First-principles data

We ran DFT-r2SCAN on La2MgHfO6 (P21/c) and found that its calculated VBM–CBM gap is 4.98 eV. We ran DFT-r2SCAN on URhSi (Pnma) and found that its maximum on-site magnetic moment is 2.23 Bohr magnetons, its Js is 0.00 T, its spin polarization ratio at the Fermi energy (absolute value) is 0.0 % and its min(E_non-FM) − EFM is -31 meV per magnetic atom. Measurements on URhSi (Pnma) find an ordered moment of 0.5 μB (for U) and a saturation moment per atom of 0.1903 μB (single crystal, 2 K, SQUID magnetometry). When NaAuO2 (C2/m) is calculated with DD-r2SCANH with spin-orbit coupling, the calculated VBM–CBM gap is 3.79 eV. We ran r2SCAN+rVV10 on Sc₂S₃ (scandium(III) sulfide) (Immm, no. 71) and found that its mass per unit volume is 2.91 g/cc, its ΔE vs. competing phases is 17 meV per atom and its cohesive energy is 5.73 eV/atom. As measured, Sc2S3 (Fddd) has a density of 2.91 g/cm³ and a cohesive energy of 5.71 eV per atom (heats of formation). We ran DFT-r2SCAN on LiCuHgBr₄ (I4̄, no. 82) and found that its mass per unit volume is 4.96 g/cc, its ΔE vs. competing phases is 14 meV per atom and its cohesive energy is 2.43 eV/atom. When Na₇Ni₃O₁₀ (C2/m, no. 12) is calculated with r2SCAN+U, the E_f is -1.24 eV/atom. When KRh₂P₂ (I4/mmm, no. 139) is calculated with r2SCAN+rVV10, the magnetic moment per atom is 0.00 μB/atom. We ran r2SCAN+U on Mg₄Ni₃O₅(OH)₂F₂ (P3m1, no. 156) and found that its E_f is -2.25 eV/atom.